First-principles data

B2 IrAl (Pm-3m), -0.5% biaxial strain in the (001) plane; DFT (PBE); calculated E_gap: 0.00 eV
CdCl2-type cadmium bromide (R-3m), (0001) biaxial strain, ε = +2.4%; rev-vdW-DF2; calculated E_gap: 2.37 eV; vs measured: unstrained CdBr2 (R-3m): band gap = 4.47 eV
CsLaS2 (R-3m); DFT-LDA; calculated E_gap: 2.21 eV
AgAl5 (P2/m); r2SCAN meta-GGA; calculated E_gap: 0.00 eV
BeO (P42/mnm); HSE06@PBE; calculated E_gap: 9.04 eV; vs measured: BeO (wurtzite, P63mc): band gap = 10.6 eV
Sr2ZnN2 (I4/mmm), (001) biaxial strain, ε = +0.75%; RPBE; calculated E_gap: 0.94 eV
PtAl5 (P4/mmm), lattice parameters set to NiAl5 values; r2SCAN meta-GGA; calculated E_gap: 0.00 eV
NaNCO (R3m); HSE06@PBE; calculated E_gap: 5.95 eV
ordered Ta0.5Nb0.5B (P-6m2), lattice parameters set to TaNbC2 values; rSCAN; calculated E_gap: 0.00 eV
Hf2NbC2N (I4mm), on the lattice of Hf2ZrC2N; DFT-LDA; calculated E_gap: 0.00 eV
Tl2NaRhF6 (Fm-3m); HSE06 hybrid DFT; calculated E_gap: 3.98 eV
B3 zinc oxide, +4.5% biaxial (111) strain at constant perpendicular cell length; HSE06@PBE; calculated E_gap: 2.15 eV; vs measured: unstrained ZnO (zinc blende, F-43m): band gap = 3.27 eV